formula, symmetry, system, theory, remark, result, experiment
GeSi₄, R-3m, -0.75% uniaxial strain along [1-100], Tersoff (force field), -, cell volume per atom 20.4 Å³/atom, -
CrHg₂OF₅, P3₁, -, PBE+U, -, net magnetic moment μ 0.33 Bohr magnetons per atom, -
ZnCdS₂, P3m1, +3% biaxial strain in the (0001) plane, HSE06@PBE, -, calculated minimum direct band gap 2.207 eV, -
MgSrO₂, R-3m, at 4 GPa, GGA-PBE, -, C33 250.5 GPa; C44 73.99 GPa, -
Bi₂SnTe₄, I-4m2, -0.5% uniaxial strain along [001], GGA-PBE, -, strain energy 0.268 meV/atom; uniaxial tensile stress (negative in compression) -0.420 GPa, -
R8 Si, R-3, -, SCC-DFTB (tight binding), -, ΔE relative to the 2H diamond structure 217.3 meV/atom, -
zinc-blende SiGe, F-43m, -, GFN1-xTB (tight binding), without LO-TO splitting, highest-frequency Γ mode without LO–TO splitting 332 cm⁻¹, "Si0.5Ge0.5 (diamond-type random alloy, Fd-3m): highest zone-centre phonon = 490 cm⁻¹ (film, 300 K, Raman scattering)"
W₂NbTa₂C₅, R-3m, -, CHGNet 0.3.0 (machine-learned potential), -, cell volume per atom 11.0 Å³/atom, -